## Ga2 Ge1 Mg1 N4 (I-42m, #121)
HSE06 hybrid DFT results
calculated minimum direct energy gap: 3.43 eV

## KHo2CuSe4 (Cmcm)
HSE06 hybrid DFT results
remark: 4f levels left out
calculated minimum direct energy gap: 1.94 eV

## Cu2 S1 Se2 Sn1 (Cc, #9)
HSE06 hybrid DFT results
calculated minimum direct energy gap: 0.34 eV

## B1 Cu2 In1 S4 (I-42m, #121)
HSE06 hybrid DFT results
calculated minimum direct energy gap: 1.40 eV

## Ag2 Al1 Ga1 Te4 (I-4, #82)
HSE06 hybrid DFT results
calculated minimum direct energy gap: 1.61 eV
ρ: 5.54 g/cm³
decomposition energy (negative if stable): 1 meV per atom

## La2Sn2O7 pyrochlore
HSE06 hybrid DFT results
calculated minimum direct energy gap: 4.39 eV
lab value: optical gap = 3.93 eV (cubic, hydrothermal powder, 13 nm crystallites, from absorption edge, UV-vis diffuse reflectance)

## I1 La1 S1 (Pbca, #61)
HSE06+D3 results
calculated minimum direct energy gap: 3.01 eV
ρ: 5.44 g/cm³
decomposition energy (negative if stable): -4 meV per atom
lab value: density = 5.18 g/cm³ (orthorhombic, X-ray density)

## Mo1 O5 Pa1 (C2/c, #15)
HSE06 hybrid DFT results
calculated minimum direct energy gap: 1.15 eV
calculated band gap including spin-orbit coupling: 1.10 eV
ρ: 6.98 g/cm³
decomposition energy (negative if stable): 75 meV per atom

## B20 RuGe (P213)
r2SCAN meta-GGA results
calculated minimum direct energy gap: 0.29 eV
lab value: band gap = 0.15 eV (B20 cubic, ceramic, electrical resistivity)

## Zn2Te3O8 (C2/c)
HSE06 hybrid DFT results
calculated minimum direct energy gap: 4.75 eV

## orthoenstatite-type MgGeO3
DFT-LDA results
calculated minimum direct energy gap: 3.17 eV
lab value: optical gap = 5.68 eV (polycrystal, 295 K, diffuse reflectance)

## Cd2 In1 Na1 S4 (Pmn2_1, #31)
HSE06 hybrid DFT results
calculated minimum direct energy gap: 2.62 eV
ρ: 3.89 g/cm³
decomposition energy (negative if stable): 5 meV per atom

## Ag2HgSnTe3S (Cm)
HSE06 hybrid DFT results
calculated minimum direct energy gap: 0.56 eV

## α-quartz GeO2
HSE06 hybrid DFT results
calculated minimum direct energy gap: 5.53 eV
lab value: band gap = 6.6 eV (hexagonal, quartz type)

## ScIn(BO3)2 (R-3)
HSE06 hybrid DFT results
calculated minimum direct energy gap: 6.31 eV
ρ: 4.50 g/cm³
decomposition energy (negative if stable): -2 meV per atom

## Ba1 Ge4 O9 (P-6c2, #188)
HSE06 hybrid DFT results
calculated minimum direct energy gap: 5.05 eV